Calculated properties

| Compound | Symmetry | System | measured | Theory | Remark | Result |
|---|---|---|---|---|---|---|
| InB<sub>3</sub>P<sub>3</sub>Sb | R3m | - | - | PET-OMAD-S (machine-learned potential) | - | mean atomic volume 16.0 Å³ per atom |
| FeCoS<sub>2</sub> | P-4m2 | - | - | rVV10 | - | mean atomic volume 16.2 Å³ per atom |
| Mo<sub>2</sub>ReSSe<sub>5</sub> | Cm | -2.4% biaxial strain in the (001) plane | - | HISS+SOC | - | mean density of states in a window of roughly ±0.2 eV centred on E<sub>F</sub> 0.355 states/eV per atom |
| monoclinic silver carbonate | - | at 12 GPa | - | rSCAN | - | calculated E<sub>g</sub>^dir 1.654 eV |
| aluminum oxychloride | Pmmn | - | - | HSE06+D3(BJ) | - | largest normal-mode wavenumber at the simulation cell's Brillouin-zone center 831.3 cm^-1 |
| Au<sub>2</sub>Cd<sub>3</sub> | R-3m | - | - | PET-MAD-S 1.6 (machine-learned potential) | doubtful: it relaxed to a cell whose proportions differ from the given one's by over 8% | C<sub>11</sub> 61.03 GPa; C<sub>12</sub> 68.22 GPa; C<sub>13</sub> 77.77 GPa; C<sub>33</sub> 150.7 GPa; C<sub>44</sub> 22.25 GPa |
| Si4GeSn3 | R3m | -2% biaxial strain in the (0001) plane | - | r2SCAN+SOC | - | calculated bandgap 0.00 eV |
| Al<sub>2</sub>NP | R3m | -3.6% biaxial strain in the (0001) plane, other dimensions held | - | vdW-DF-C09 | - | calculated bandgap 0.00 eV |
| BaSF | C2/m | - | band gap = 2.7 eV (optical reflectance) | DFT-LDA | - | calculated bandgap 2.29 eV |
| rock-salt HfC | Fm-3m | +1% uniaxial strain along [110] | - | HSE06 hybrid DFT | - | mean density of states in a window of roughly ±0.2 eV centred on E<sub>F</sub> 0.097 states/eV per atom; E(ε) − E(0) 1.695 meV per atom; σ<sub>uniaxial</sub> (tensile > 0) 4.451 GPa |
| Ni<sub>2</sub>CuGa | P4/mmm | - | - | HSE06 hybrid DFT | doubtful | mean Fermi speed 5.840 10⁵ m/s |
| Sr4MgSe5 | R-3m | - | - | GGA-PBEsol | - | B<sub>0</sub> 48 GPa |